Simulation summary

Ba3Ni4Ge16 (I4/mmm) by DFT-PBE → lattice constant a 6.369 Å, lattice constant c 23.03 Å
HP3-SiS2 by DFT-HSE06 → lattice constant a 5.594 Å, lattice constant c 8.667 Å, density 2.258 g/cm³, mean distance to the nearest neighbour 2.136 Å, shortest distance from S to its first shell of neighbours 2.136 Å, longest distance from S to its first shell of neighbours 2.136 Å; vs experiment: a = 5.42, c = 8.718 Å (diffraction); SiS2 (orthorhombic, Ibam): density = 2.04 g/cm³
V4Pd (Fmmm), 8 GPa by DFT-r2SCAN → lattice constant a 3.056 Å, lattice constant b 4.228 Å, lattice constant c 20.23 Å, density 7.883 g/cm³, mean distance to the nearest neighbour 2.495 Å, shortest distance from V to its first shell of neighbours 2.467 Å
Al6NP4As (P3m1) by DFT-HSE06 → lattice constant a 3.772 Å, lattice constant c 18.55 Å, density 2.722 g/cm³, mean distance to the nearest neighbour 2.256 Å, shortest distance from Al to its first shell of neighbours 1.880 Å, longest distance from Al to its first shell of neighbours 2.423 Å
La4Ir3Cu (Pmm2) by DFT-r2SCAN → lattice constant a 4.015 Å, lattice constant b 4.361 Å, lattice constant c 11.06 Å, density 10.25 g/cm³, mean distance to the nearest neighbour 2.874 Å
Sc2Mn4SiGeC2 (Amm2) by DFT-r2SCAN → lattice constant a 6.979 Å, lattice constant b 3.539 Å, lattice constant c 10.59 Å, density 5.517 g/cm³, mean distance to the nearest neighbour 2.054 Å, shortest distance from C to its first shell of neighbours 1.797 Å
Co2Ru4Ni6Cu3 (C2/m), uniaxial strain ε = -1.5% along [010] by DFT-PBEsol → lattice constant a 4.445 Å, lattice constant b 7.552 Å, lattice constant c 10.18 Å, density 10.36 g/cm³, mean distance to the nearest neighbour 2.490 Å, shortest distance from Co to its first shell of neighbours 2.496 Å
C4H12F4O2Se2Sn2 (P-1), uniaxial strain ε = +1.2% along [100] by HSE06+D3 → lattice constant a 5.929 Å, lattice constant b 7.610 Å, lattice constant c 7.929 Å, density 2.915 g/cm³, mean distance to the nearest neighbour 1.409 Å, shortest distance from O to its first shell of neighbours 1.713 Å
K6O2ClBr (Cmmm) by DFT-r2SCAN → lattice constant a 10.21 Å, lattice constant b 10.24 Å, lattice constant c 5.243 Å, density 2.313 g/cm³, mean distance to the nearest neighbour 2.752 Å
ZnS (P63mc), +2% (0001) biaxial strain by DFT-r2SCAN → lattice constant a 3.886 Å, lattice constant c 43.05 Å, density 4.024 g/cm³, mean distance to the nearest neighbour 2.338 Å, shortest distance from Zn to its first shell of neighbours 2.337 Å, longest distance from Zn to its first shell of neighbours 2.364 Å; vs experiment: unstrained ZnS (α (hexagonal), P63mc): density = 4.09 g/cm³ (theoretical density)
GaIn5As3Sb3 (Pmm2), uniaxial strain ε = +3.6% along [100] by DFT-r2SCAN → lattice constant a 4.584 Å, lattice constant b 13.31 Å, lattice constant c 6.138 Å, density 5.472 g/cm³, mean distance to the nearest neighbour 2.657 Å, shortest distance from Sb to its first shell of neighbours 2.649 Å
CaVCrB6 (Imm2), -0.8% (001) biaxial strain by DFT-r2SCAN → lattice constant a 3.029 Å, lattice constant b 6.633 Å, lattice constant c 8.312 Å, density 4.135 g/cm³, mean distance to the nearest neighbour 1.955 Å, shortest distance from V to its first shell of neighbours 2.149 Å
CrRh2Pb (I4/mmm) by DFT-r2SCAN → lattice constant a 4.167 Å, lattice constant c 7.347 Å, density 12.11 g/cm³, mean distance to the nearest neighbour 2.777 Å, shortest distance from Cr to its first shell of neighbours 2.777 Å, longest distance from Cr to its first shell of neighbours 2.946 Å
MnP-type PdSi (Pnma), at 3 GPa by DFT-r2SCAN → lattice constant a 5.544 Å, lattice constant b 3.438 Å, lattice constant c 6.101 Å, density 7.682 g/cm³, mean distance to the nearest neighbour 2.429 Å, shortest distance from Pd to its first shell of neighbours 2.429 Å; vs experiment: PdSi (MnP type, Pnma) at ambient pressure: density = 7.693 g/cm³ (X-ray density); PdSi (Pnma): a = 5.65, b = 3.4, c = 6.15 Å (powder, X-ray diffraction, on the paper's own axes)
Y3GaSe4S2 (P1), +2.4% biaxial strain in the (001) plane by DFT-r2SCAN → lattice constant a 6.814 Å, lattice constant b 8.954 Å, lattice constant c 8.653 Å, density 4.622 g/cm³, mean distance to the nearest neighbour 2.566 Å, shortest distance from Ga to its first shell of neighbours 2.298 Å
C48H20Cl4 (P-1), 2 GPa by rVV10 → lattice constant a 3.691 Å, lattice constant b 13.74 Å, lattice constant c 14.53 Å, density 1.830 g/cm³, mean distance to the nearest neighbour 1.247 Å, shortest distance from H to its first shell of neighbours 1.077 Å; vs experiment: C48H20Cl4 (P-1): a = 4.074, b = 14.151, c = 14.771 Å (single crystal, 200 K, single-crystal X-ray diffraction, on the paper's own axes)